First-principles data

We ran MACE-MPA-0 (machine-learned potential) on palladosilicide (palladium silicide) ((0001) plane strained biaxially by -3%) and found that its volume is 14.2 Å³ per atom. Experiment gives unstrained Pd2Si (P-62m) a volume of 13.94 Å³/atom (diffraction).
When Pb3GeS4 (Cm) (3 GPa) is calculated with rev-vdW-DF2, the volume is 24.2 Å³ per atom.
We ran DFT-LDA on ordered Sb2S1.5Te1.5 (C2/m) ((001) plane strained biaxially by +1%) and found that its volume is 28.5 Å³ per atom.
We ran PET-OMAD-S (machine-learned potential) on AuScSe2 (gold scandium selenide) (P3m1) ((11-20) plane strained biaxially by -1.2%) and found that its volume is 24.7 Å³ per atom.